Computed values

* MnS [Cmc2₁, orthorhombic]: GGA-PBEsol volume 19 A^3/atom [experiment: MnS (F-43m): volume = 21.95 Å³/atom (diffraction)]
* SnO2 [Fd-3m]: rigid-ion Morse (force field) volume 29 A^3/atom [experiment: SnO2 (P42/mnm): volume = 11.97 Å³/atom (diffraction)]
* ZnTe, -0.8% uniaxial deformation along [001]: bond-order (force field) volume 27 A^3/atom [experiment: unstrained ZnTe (F-43m): volume = 28.08 Å³/atom (diffraction)]
* normal spinel Mg₂SnO₄, under 10 GPa pressure: rigid-ion Morse (force field) volume 11 A^3/atom
* Ba₂HfTiO₆ [P4/mmm, tetragonal], under 8 GPa pressure: MACE-MPA-0 (machine-learned potential) volume 13 A^3/atom
* Ca₅ZnO₆ [P-6m2, hexagonal]: CHGNet 0.3.0 (machine-learned potential) volume 16 A^3/atom
* Be₅Fe₂Al₄ [C2/m, monoclinic]: PET-OMat-S (machine-learned potential) volume 11 A^3/atom
* WCrO₆ [P4/mmm, tetragonal]: GGA-PBEsol volume 13 A^3/atom
* Zn4Te3S [Cm], +2% uniaxial strain along [010]: GGA-PBEsol volume 26 A^3/atom
* CaAl2Si2-type BaCd₂As₂: revPBE volume 29 A^3/atom
* Ga2PAs [P-4m2]: LDA volume 21 A^3/atom
* WMo₃N₄ [P-3m1, trigonal]: GGA-PBEsol volume 10 A^3/atom
* TiSiC₂ [R3m, rhombohedral], +1.2% uniaxial deformation along [0001]: GGA-PBEsol volume 12 A^3/atom
* cubic SrTiO₃ [Pm-3m, cubic], under 16 GPa pressure: r²SCAN volume 11 A^3/atom [experiment: SrTiO3 (Pm-3m) at ambient pressure: volume = 11.85 Å³/atom (diffraction)]
* Lu₂BiAlO₆ [I4/m, tetragonal]: GGA-PBEsol volume 13 A^3/atom
* WMo₃S₈ [Imm2, orthorhombic]: optB88-vdW volume 18 A^3/atom
* Na6CS [P-6m2]: GGA-PBEsol volume 21 A^3/atom
* In₄PAs₃ [Amm2, orthorhombic]: GGA-PBE volume 29 A^3/atom
* TiSiO4 [Cmmm], -1% biaxial strain in the (001) plane: LDA volume 9 A^3/atom
* Co₂ZrSi₂ [I4/mmm, tetragonal]: PET-OMAD-S (machine-learned potential) volume 13 A^3/atom
* zinc-blende GeC [F-43m, cubic]: GGA-PBE volume 12 A^3/atom
* HfCo₆Ge₆ [P6/mmm, hexagonal], +2.4% (0001) biaxial strain: GGA-PBEsol volume 13 A^3/atom
* Al₂S₃ [R-3c, rhombohedral], +1.5% (0001) biaxial strain: GGA-PBEsol volume 17 A^3/atom
* YAgOSe [R3m, rhombohedral], under 4 GPa pressure: GGA-PBEsol volume 17 A^3/atom